Simulation summary

HSE03 gives cubic MgZn₃Se₄ (Pm3̄m) a theoretical energy band gap of 0.0 eV.
DFT (LDA) gives trigonal InGa₃N₄ (P3m1) ((0001) biaxial strain, ε = +0.5%) a theoretical energy band gap of 0.6 eV. Experiment gives InGa3N4 (alloy, P63mc) a band gap of 2.55 eV (film, 105 nm, 295 K, optical transmission).
DFT-PBEsol gives rhombohedral Ru₂Co₂NiSi₁₀ (R3m) ((0001) biaxial strain, ε = +1%) a theoretical energy band gap of 0.0 eV.
DFT-PBE predicts that tetragonal Ga₄NP₃ (P4̄m2) (+2.25% shear, axes [100] and [001]) has a theoretical energy band gap of 0.5 eV.
PBE0@PBE predicts that Cs3RbF4 (Cmmm) (-0.75% uniaxial strain along [100]) has a theoretical energy band gap of 8.0 eV.
DFT-PBEsol gives tetragonal Pb₃ZrHf₂O₉ (P4/mmm) (at 10 gigapascals) a theoretical energy band gap of 2.3 eV.
DFT (LDA) gives monoclinic Ge₄SSe₂Te (Pm) a theoretical energy band gap of 0.4 eV.
DFT-PBEsol predicts that WVGeSi3 (P4mm) has a theoretical energy band gap of 0.0 eV.
PBE0@PBE gives tetragonal PbZrO₂Se (P4mm) ((100) biaxial strain, ε = -1%) a theoretical energy band gap of 3.6 eV.
DFT-PBE predicts that tetragonal InCu (P4/mmm) has a theoretical energy band gap of 0.0 eV.
HSE06@PBE gives trigonal Ga₈Se₇S (P3m1) ((0001) biaxial strain, ε = -3.6%) a theoretical energy band gap of 2.1 eV.
DFT (r2SCAN) predicts that PbZnSSe (P-6m2) (on the lattice of SnZnSSe) has a theoretical energy band gap of 0.9 eV.
hybrid DFT (HSE06) predicts that spinel CdCr2S4 (Fd-3m) (-1% biaxial strain in the (001) plane) has a theoretical energy band gap of 1.9 eV. Measurements on unstrained CdCr2S4 (spinel, Fd-3m) find an optical gap of 1.57 eV (optical measurements).
LAK predicts that monoclinic HfZrTi₂Si₈ (Cm) ((001) biaxial strain, ε = +2.4%) has a theoretical energy band gap of 0.0 eV.
HSE03 predicts that tetragonal Sr₂HfZrO₆ (P4/mmm) has a theoretical energy band gap of 4.8 eV.
GFN1-xTB (tight binding) gives monoclinic Mo₄SSe₇ (Cm) (+1.6% uniaxial deformation along [010], cell otherwise fixed) (remark: doubtful: it relaxed to a cell whose proportions differ from the given one's by over 8%) a theoretical energy band gap of 0.9 eV.
r²SCAN0+D4 predicts that rhombohedral In₅P₃As₂ (R3m) has a theoretical energy band gap of 1.5 eV. In experiments on In5P3As2 (alloy, F-43m), the band gap is 0.93 eV (film, 4 K, photoluminescence).
SCAN predicts that Zn2As2O7 (C2/m) (+2% biaxial strain in the (010) plane) has a theoretical energy band gap of 2.4 eV.
DFT-PBE predicts that alpha-NiS (P63/mmc) (-1% biaxial strain in the (0001) plane) has a theoretical energy band gap of 0.0 eV. In experiments on unstrained NiS (hexagonal NiAs-type, low-temperature phase, P63/mmc), the band gap is 0.15 eV (single crystal, optical reflectivity).
PBE0 predicts that tetragonal CsAgPb₂I₆ (P4/mmm) has a theoretical energy band gap of 2.2 eV.
r²SCAN+rVV10 predicts that Li2SrNb2O7 (I4/mmm) has a theoretical energy band gap of 2.0 eV.
RPBE predicts that orthorhombic Li₂HOI (Pnma) (+1.8% shear, axes [100] and [010]) has a theoretical energy band gap of 4.5 eV.
hybrid DFT (HSE06) predicts that tetragonal Li₆GeWS₈ (P4̄2m) (remark: doubtful: the step to a band edge, which was taken from another method's bands, may not hold here) has a theoretical energy band gap of 0.5 eV.
HSE06@PBE predicts that rhombohedral InGa₃O₆ (R3) has a theoretical energy band gap of 4.1 eV. In experiments on (In0.25Ga0.75)2O3 (alloy), the band gap is 4.55 eV (PLD film).